Rb$_2$YAuCl$_6$ (Fm$\bar{3}$m) was studied in DFT-PBEsol (remark: doubtful: it includes the strain energy of another functional's geometry), where its energy of formation equals -1.71 eV/atom.
Ca$_3$SSe$_2$ (P$\bar{6}$m2) was studied in PBE+D3, where its energy of formation equals -2.19 eV/atom.
Within DFT-PBE, Cu2OS (P21/m) (remark: doubtful: it includes the strain energy of another functional's geometry) is found to have an energy of formation of -0.19 eV/atom.
Within DFT-PBE, LiNbO$_3$ (C2/c) (remark: doubtful: it includes the strain energy of another functional's geometry) is found to have an energy of formation of -2.56 eV/atom. In experiments on LiNbO3 (rhombohedral, R3c), the formation enthalpy is -1342 kJ/mol, or -2.782 eV/atom (powder, 298 K, oxide melt solution calorimetry with thermochemical cycle).